DFT results

Q: What does r2SCAN meta-GGA give for Hg2SnSiP4 in I-4?
A: The cell volume per atom is 23.2 Å³/atom.

Task: estimate the r2SCAN+rVV10 result for hexagonal ordered Sr0.5Ca0.5As in P-62m.
Answer: cell volume per atom 28.3 Å³/atom

Q: What does r2SCAN+U give for monoclinic Ag2MnF8 (silver manganese fluoride) in C2/m?
A: The cell volume per atom is 13.1 Å³/atom.

Task: estimate the r2SCAN meta-GGA result for tetragonal ordered Sr0.5Ca0.5O in I41/amd.
Answer: cell volume per atom 15.5 Å³/atom

Experiment gives Ag5PS4Cl2 (Amm2) a volume of 21.53 Å³/atom (diffraction).
Q: What does r2SCAN meta-GGA give for orthorhombic Ag5PS4Cl2 in Amm2?
A: The cell volume per atom is 21.5 Å³/atom.

Task: estimate the r2SCAN meta-GGA result for orthorhombic Sr2MnZrS5 (strontium manganese zirconium sulfide) in Cmc21.
Answer: cell volume per atom 23.3 Å³/atom

In experiments on TaO2 (I41/a), the volume is 11.31 Å³/atom (diffraction).
Task: estimate the r2SCAN meta-GGA result for orthorhombic TaO2 (tantalum oxide) in Pbca.
Answer: cell volume per atom 11.6 Å³/atom

Q: What does r2SCAN+rVV10 give for tetragonal ordered AgGa0.5Al0.5Se2 in I-4?
A: The cell volume per atom is 24.4 Å³/atom.

Task: estimate the r2SCAN+rVV10 result for orthorhombic Ag3NbSe2S2 in Cmm2.
Answer: cell volume per atom 27.7 Å³/atom

Task: estimate the r2SCAN+rVV10 result for In5As3S3 in Pmm2.
Answer: cell volume per atom 28.0 Å³/atom

Q: What does r2SCAN meta-GGA give for monoclinic AgMgP2O7 in C2?
A: The cell volume per atom is 11.4 Å³/atom.

Task: estimate the r2SCAN+U result for monoclinic Ca6Co3ScO12 (calcium cobalt scandium oxide) in C2.
Answer: cell volume per atom 11.3 Å³/atom

Q: What does r2SCAN meta-GGA give for orthorhombic Ag2ZnScF7 (silver zinc scandium fluoride) in Imm2?
A: The cell volume per atom is 14.0 Å³/atom.

When Lu2Ge2O7 (P41212) is measured, the volume is 12.43 Å³/atom (diffraction).
Q: What does r2SCAN meta-GGA give for monoclinic Lu2Ge2O7 in C2/m?
A: The cell volume per atom is 13.6 Å³/atom.

Task: estimate the r2SCAN meta-GGA result for monoclinic PrY3S6 (praseodymium yttrium sulfide) in P21/m.
Answer: cell volume per atom 23.9 Å³/atom

Q: What does r2SCAN meta-GGA give for tetragonal Cu2HgSiS4 in I-42m?
A: The cell volume per atom is 19.2 Å³/atom.

Q: What does r2SCAN+U give for trigonal Ba3Ti2TaO9 (barium titanium tantalum oxide) in P-3m1?
A: The cell volume per atom is 13.2 Å³/atom.

Experiment gives DyCrO3 (Pnma) a volume of 11.01 Å³/atom (diffraction).
Task: estimate the r2SCAN+U result for orthorhombic DyCrO3.
Answer: cell volume per atom 10.9 Å³/atom

Measurements on Ba3MnNb2O9 (P-3m1) find a volume of 13.93 Å³/atom (diffraction).
Task: estimate the r2SCAN+U result for Ba3MnNb2O9 in P-3m1.
Answer: cell volume per atom 14.1 Å³/atom

Q: What does r2SCAN meta-GGA give for tetragonal SrRu2As2 (strontium ruthenium arsenide) in I4/mmm?
A: The cell volume per atom is 19.9 Å³/atom.

Q: What does r2SCAN meta-GGA give for orthorhombic MgBeO2 (magnesium beryllium oxide) in Pna21?
A: The cell volume per atom is 9.0 Å³/atom.

Q: What does r2SCAN meta-GGA give for hexagonal ZnO (zinc oxide) in P63mc?
A: The cell volume per atom is 11.8 Å³/atom.

Experiment gives RbEuO2 (R-3m) a volume of 17.98 Å³/atom (diffraction).
Task: estimate the r2SCAN meta-GGA result for rhombohedral RbEuO2 (rubidium europium oxide) in R-3m.
Answer: cell volume per atom 18.0 Å³/atom

Q: What does r2SCAN meta-GGA give for orthorhombic Ga5P3Se3 in Pmm2?
A: The cell volume per atom is 22.4 Å³/atom.